{"compound": "orthorhombic Mn-Co-Pt-Ni compound MnCoPt₃Ni₃", "space_group": "Pmmm", "system": "periodic 2/2 multilayer", "method": "PBEsol", "E_form [eV per atom]": -0.14}
{"compound": "trigonal ZrSnSe₄ (zirconium tin selenide)", "space_group": "P3m1", "method": "LDA", "volume [Å^3/atom]": 24.7}
{"compound": "tetragonal Cd₂MgZnO₄ (cadmium magnesium zinc oxide)", "space_group": "P4̄m2", "system": "periodic 1/1 multilayer", "method": "mBJ", "conduction-band effective mass [m0]": 0.34}
{"compound": "GeBi₂Te₄", "system": "nanosheet", "method": "HSE06@PBE", "electron affinity χ [eV]": 3.99}
{"compound": "Zn2TeS", "space_group": "Cm", "method": "LDA", "volume [Å^3/atom]": 22.8}
{"compound": "monoclinic Ta-Ti-Nb-Re compound TaTiNb₂Re₄", "space_group": "P2/m", "system": "periodic 1/1 multilayer", "method": "PBE", "volume [Å^3/atom]": 16.1}
{"compound": "monoclinic Ni₄SiGe₃", "space_group": "Pm", "method": "PBE", "volume [Å^3/atom]": 13.4}
{"compound": "Mg2SeSO2", "space_group": "R3m", "system": "1 + 1 superlattice", "method": "PBEsol", "volume [Å^3/atom]": 15.0}
{"compound": "orthorhombic Cd₂SeSO₈", "space_group": "Amm2", "system": "periodic 1/1 multilayer", "method": "PBE", "calculated density [g/cm3]": 4.415, "average distance from each atom to its closest neighbor [angstrom]": 1.696, "lattice constant a [angstrom]": 7.356, "cell length b [angstrom]": 5.560, "unit-cell parameter c [angstrom]": 8.530, "mean S–neighbor distance (4 nearest neighbors) [angstrom]": 1.496}
{"compound": "orthorhombic LaYNi₂C₄ (lanthanum yttrium nickel carbide)", "space_group": "Pmm2", "system": "periodic 1/1 multilayer", "method": "PET-OMat-S (machine-learned potential)", "compression modulus [GPa]": 145}
{"compound": "half-Heusler ZnNiSb", "method": "LDA", "remark": "doubtful: it includes the strain energy of another functional's geometry", "E_form [eV per atom]": -0.18}
{"compound": "tetragonal Ti-Co-Al compound TiCo₂Al", "space_group": "P4/mmm", "method": "EAM (force field)", "volume [Å^3/atom]": 13.9}
{"compound": "CrPI", "system": "nanosheet, untwisted bilayer, P facing a hollow of the other layer", "method": "rSCAN", "remark": "doubtful", "workfunction [eV]": 4.76}
{"compound": "monoclinic ZnCd₃S₂Se₂", "space_group": "Pm", "method": "HSE06", "theoretical band gap [eV]": 1.62}
{"compound": "trigonal mercuric telluride (HgTe)", "space_group": "P3₂21", "lab value": "HgTe (F-43m): hole mass = 0.5 m_e (density-of-states)", "method": "PBE", "hole effective mass (harmonic mean over directions) [m0]": 0.648}
{"compound": "WMoSe2S2", "space_group": "P3m1", "system": "4 + 4 superlattice", "method": "PBE+D3(BJ)", "volume [Å^3/atom]": 18.5}
{"compound": "trigonal FeCrCN", "space_group": "P3m1", "system": "periodic 2/2 multilayer", "method": "PBE", "average DOS within approximately ±0.4 eV of the Fermi level [states/eV per atom]": 0.752, "spin polarization near the Fermi level [%]": -1.37}
{"compound": "orthorhombic PtNiGe₂ (platinum nickel germanide)", "space_group": "Pmn2₁", "method": "PBE", "lattice constant a [angstrom]": 3.640, "cell length b [angstrom]": 5.588, "unit-cell parameter c [angstrom]": 6.056, "calculated density [g/cm3]": 10.76, "average distance from each atom to its closest neighbor [angstrom]": 2.448, "mean Ni–neighbor distance (10 nearest neighbors) [angstrom]": 2.684}
{"compound": "monoclinic Pb₄C₂SiGe", "space_group": "Pm", "system": "periodic 2/2 multilayer", "method": "optB88-vdW", "remark": "doubtful: it includes the strain energy of another functional's geometry", "E_form [eV per atom]": 1.07}
{"compound": "orthorhombic Ag-Cu-Ni-Al compound AgCu₃Ni₂Al₂", "space_group": "Pmm2", "method": "SevenNet-l3i5 (machine-learned potential)", "Debye temperature derived from elastic moduli [K]": 316.1}
{"compound": "trigonal Li-Ag-Au compound Li₂Ag₃Au₃", "space_group": "P3̄m1", "system": "periodic 2/2 multilayer", "method": "PET-MAD-S 1.6 (machine-learned potential)", "volume [Å^3/atom]": 16.6}
{"compound": "anatase-type ZrO2", "space_group": "I41/amd", "lab value": "ZrO2 (P21/c): volume = 11.74 Å³/atom (diffraction)", "method": "PBEsol", "volume [Å^3/atom]": 14.2}
{"compound": "orthorhombic SnSiO₄", "space_group": "Pmn2₁", "method": "PBE", "hole effective mass (harmonic mean over directions) [m0]": 1.602}
{"compound": "lead(II) bromide (PbBr₂)", "system": "nanosheet", "method": "rev-vdW-DF2", "lattice constant a [angstrom]": 4.396, "average distance from each atom to its closest neighbor [angstrom]": 3.057, "geometric thickness (center to center of the outermost atoms) [angstrom]": 3.409}